First-principles data

Within r²SCAN+U, CoFe₃In₃O₁₂Sn (space group R3, No. 146) is found to have a volume of 11.4 Å³ per atom. Within r²SCAN+rVV10, MgV2Se4 (space group I-4m2) is found to have a volume of 21.9 Å³ per atom. Ge₅Ti (space group P6₃/mmc, No. 194) was studied in r2SCAN, where its volume equals 19.0 Å³ per atom. Within r²SCAN+rVV10, CO₂Ti₂ (space group Cm, No. 8) is found to have a volume of 10.9 Å³ per atom. Sr3Ni8B8 (space group P-1) was studied in r2SCAN, where its volume equals 13.5 Å³ per atom. ZnAl2SnO6 (space group P-3m1) was studied in r²SCAN+rVV10, where its volume equals 11.1 Å³ per atom. MoNi2Cu (space group Pmma) was studied in r2SCAN, where its volume equals 11.9 Å³ per atom. BaV3Rh5 (space group P21/m) was studied in r2SCAN, where its volume equals 18.7 Å³ per atom. Within r2SCAN, RhTi4N3 (space group R-3m) is found to have a volume of 10.9 Å³ per atom. Within r2SCAN, Heusler Co2FeSn (space group Fm-3m) is found to have a volume of 13.2 Å³ per atom. CN₃Ta (space group R32, No. 155) was studied in r²SCAN+rVV10, where its volume equals 9.7 Å³ per atom. Within r2SCAN, Al₂Se₄Zn (space group Imma, No. 74) is found to have a volume of 20.7 Å³ per atom. When Al2Se4Zn (I-4) is measured, the volume is 23.58 Å³/atom (diffraction).